{"formula": "tetragonal Cu8Ru", "sg": "I4/mmm, #139", "xc": "HSE06", "elastic constant C33 [GPa]": 176.6, "elastic constant C44 [GPa]": 70.73, "Poisson's ratio (Hill average)": 0.359, "longitudinal speed of sound in a polycrystal [km/s]": 4.692, "transverse speed of sound in a polycrystal [km/s]": 2.201, "elastic Debye temperature [K]": 320.7}
{"formula": "hexagonal W3Co2Al3", "sg": "P-62m, #189", "case": "keeping the Ti3Co2Al3 lattice", "xc": "PBEsol", "elastic constant C33 [GPa]": 235.1, "elastic constant C44 [GPa]": 82.40, "Poisson's ratio (Hill average)": 0.362, "longitudinal speed of sound in a polycrystal [km/s]": 5.075, "transverse speed of sound in a polycrystal [km/s]": 2.362, "elastic Debye temperature [K]": 326.3}
{"formula": "trigonal Sn2PtTe6", "sg": "P-3m1, #164", "xc": "r2SCAN+rVV10", "elastic constant C33 [GPa]": 28.59, "elastic constant C44 [GPa]": 8.29, "Poisson's ratio (Hill average)": 0.323}
{"formula": "tetragonal Ca2Ir4CdSi3", "sg": "P-4m2, #115", "xc": "PBEsol", "elastic constant C33 [GPa]": 230.2, "elastic constant C44 [GPa]": 36.32, "Poisson's ratio (Hill average)": 0.361, "longitudinal speed of sound in a polycrystal [km/s]": 4.689, "transverse speed of sound in a polycrystal [km/s]": 2.187, "elastic Debye temperature [K]": 283.1}
{"formula": "trigonal ScSiS3", "sg": "P-31m, #162", "xc": "rVV10", "elastic constant C33 [GPa]": 37.88, "elastic constant C44 [GPa]": 6.70, "Poisson's ratio (Hill average)": 0.267}
{"formula": "chalcopyrite silver gallium ditelluride", "lab value": "longitudinal speed of sound 2.99 km/s, Debye temperature 212 K (chalcopyrite)", "xc": "LDA", "elastic constant C33 [GPa]": 69.70, "elastic constant C44 [GPa]": 25.94, "Poisson's ratio (Hill average)": 0.353, "longitudinal speed of sound in a polycrystal [km/s]": 3.672, "transverse speed of sound in a polycrystal [km/s]": 1.751, "elastic Debye temperature [K]": 190.4}
{"formula": "tetragonal MgPd5Hg2", "sg": "I4/mmm, #139", "xc": "PBEsol", "elastic constant C33 [GPa]": 162.9, "elastic constant C44 [GPa]": 88.29, "Poisson's ratio (Hill average)": 0.365, "longitudinal speed of sound in a polycrystal [km/s]": 4.084, "transverse speed of sound in a polycrystal [km/s]": 1.885, "elastic Debye temperature [K]": 251.1}
{"formula": "trigonal Ba2GeTe3", "sg": "P-3m1, #164", "case": "keeping the Ba2SnTe3 lattice", "xc": "HSE06", "elastic constant C33 [GPa]": 47.91, "elastic constant C44 [GPa]": 24.35, "Poisson's ratio (Hill average)": 0.228, "longitudinal speed of sound in a polycrystal [km/s]": 3.197, "transverse speed of sound in a polycrystal [km/s]": 1.898, "elastic Debye temperature [K]": 183.3}
{"formula": "rhombohedral Nb2Co3Cu", "sg": "R-3m, #166", "xc": "r²SCAN", "elastic constant C33 [GPa]": 401.6, "elastic constant C44 [GPa]": 89.50, "Poisson's ratio (Hill average)": 0.300, "longitudinal speed of sound in a polycrystal [km/s]": 6.415, "transverse speed of sound in a polycrystal [km/s]": 3.428, "elastic Debye temperature [K]": 489.1}
{"formula": "hexagonal HfTiP", "sg": "P-62m, #189", "xc": "PBEsol", "elastic constant C33 [GPa]": 287.6, "elastic constant C44 [GPa]": 126.0, "Poisson's ratio (Hill average)": 0.253, "longitudinal speed of sound in a polycrystal [km/s]": 5.891, "transverse speed of sound in a polycrystal [km/s]": 3.387, "elastic Debye temperature [K]": 447.4}
{"formula": "hexagonal Ti2Te", "sg": "P6_3/mmc, #194", "xc": "PBEsol", "elastic constant C33 [GPa]": 226.1, "elastic constant C44 [GPa]": 78.05, "Poisson's ratio (Hill average)": 0.252, "longitudinal speed of sound in a polycrystal [km/s]": 5.409, "transverse speed of sound in a polycrystal [km/s]": 3.114, "elastic Debye temperature [K]": 383.1}
{"formula": "V2C", "sg": "P-3m1", "lab value": "V2C (phase not stated): Debye temperature 490 K (calorimetric, low-temperature specific heat)", "xc": "PBEsol", "elastic constant C33 [GPa]": 473.5, "elastic constant C44 [GPa]": 55.43, "Poisson's ratio (Hill average)": 0.317, "longitudinal speed of sound in a polycrystal [km/s]": 7.870, "transverse speed of sound in a polycrystal [km/s]": 4.071, "elastic Debye temperature [K]": 618.3}
{"formula": "trigonal KCdInCl6", "sg": "P312, #149", "case": "keeping the RbCdInCl6 lattice", "xc": "PBEsol", "elastic constant C33 [GPa]": 11.81, "elastic constant C44 [GPa]": 4.27, "Poisson's ratio (Hill average)": 0.300, "longitudinal speed of sound in a polycrystal [km/s]": 2.659, "transverse speed of sound in a polycrystal [km/s]": 1.420, "elastic Debye temperature [K]": 150.4}
{"formula": "rhombohedral RbRhS2", "sg": "R3m, #160", "case": "keeping the CsRhS2 lattice", "xc": "BEEF-vdW", "elastic constant C33 [GPa]": 73.17, "elastic constant C44 [GPa]": 18.44, "Poisson's ratio (Hill average)": 0.246, "longitudinal speed of sound in a polycrystal [km/s]": 4.236, "transverse speed of sound in a polycrystal [km/s]": 2.457, "elastic Debye temperature [K]": 284.2}
{"formula": "ScPd2Ga4", "sg": "R-3m", "xc": "r²SCAN", "elastic constant C33 [GPa]": 160.5, "elastic constant C44 [GPa]": 27.21, "Poisson's ratio (Hill average)": 0.361, "longitudinal speed of sound in a polycrystal [km/s]": 4.569, "transverse speed of sound in a polycrystal [km/s]": 2.133, "elastic Debye temperature [K]": 280.0}
{"formula": "trigonal Al3B3Sb4As2", "sg": "P3m1, #156", "xc": "r²SCAN", "elastic constant C33 [GPa]": 187.9, "elastic constant C44 [GPa]": 41.02, "Poisson's ratio (Hill average)": 0.244, "Vickers hardness (empirical estimate) [GPa]": 7.017, "longitudinal speed of sound in a polycrystal [km/s]": 5.370, "transverse speed of sound in a polycrystal [km/s]": 3.126}
{"formula": "tetragonal HfTa3Nb2Ru6", "sg": "P4mm, #99", "xc": "r²SCAN", "elastic constant C33 [GPa]": 329.9, "elastic constant C44 [GPa]": 76.54, "Poisson's ratio (Hill average)": 0.342, "longitudinal speed of sound in a polycrystal [km/s]": 5.196, "transverse speed of sound in a polycrystal [km/s]": 2.547, "elastic Debye temperature [K]": 338.1}
{"formula": "zirconium tin carbide MAX phase", "xc": "HSE06", "elastic constant C33 [GPa]": 259.9, "elastic constant C44 [GPa]": 103.0, "Poisson's ratio (Hill average)": 0.233, "longitudinal speed of sound in a polycrystal [km/s]": 6.015, "transverse speed of sound in a polycrystal [km/s]": 3.548, "elastic Debye temperature [K]": 447.9}
{"formula": "trigonal ZrP2O6Cl2", "sg": "P-3m1, #164", "xc": "r2SCAN+D3(BJ)", "elastic constant C33 [GPa]": 39.93, "elastic constant C44 [GPa]": 35.80, "Poisson's ratio (Hill average)": 0.206}
{"formula": "rhombohedral SrCaNI", "sg": "R-3m, #166", "xc": "r²SCAN", "elastic constant C33 [GPa]": 91.97, "elastic constant C44 [GPa]": 27.27, "Poisson's ratio (Hill average)": 0.244, "longitudinal speed of sound in a polycrystal [km/s]": 4.524, "transverse speed of sound in a polycrystal [km/s]": 2.631, "elastic Debye temperature [K]": 297.4}
{"formula": "ZrAgSn", "sg": "P-62m", "case": "on the lattice of ZrAgAl", "xc": "r²SCAN", "elastic constant C33 [GPa]": 196.0, "elastic constant C44 [GPa]": 63.65, "Poisson's ratio (Hill average)": 0.403, "longitudinal speed of sound in a polycrystal [km/s]": 4.999, "transverse speed of sound in a polycrystal [km/s]": 2.019, "elastic Debye temperature [K]": 256.4}
{"formula": "trigonal SrCd2Bi2", "sg": "P-3m1, #164", "xc": "r²SCAN", "elastic constant C33 [GPa]": 58.12, "elastic constant C44 [GPa]": 10.26, "Poisson's ratio (Hill average)": 0.315, "longitudinal speed of sound in a polycrystal [km/s]": 2.799, "transverse speed of sound in a polycrystal [km/s]": 1.453, "elastic Debye temperature [K]": 151.4}
{"formula": "tetragonal BaPd2Si2", "sg": "P4/nmm, #129", "xc": "PBEsol", "elastic constant C33 [GPa]": 85.78, "elastic constant C44 [GPa]": 53.38, "Poisson's ratio (Hill average)": 0.318, "longitudinal speed of sound in a polycrystal [km/s]": 4.254, "transverse speed of sound in a polycrystal [km/s]": 2.199, "elastic Debye temperature [K]": 273.0}
{"formula": "rhombohedral LaHAt2", "sg": "R3m, #160", "case": "keeping the LaFAt2 lattice", "xc": "vdW-DF2", "elastic constant C33 [GPa]": 18.10, "elastic constant C44 [GPa]": 3.38, "Poisson's ratio (Hill average)": 0.270}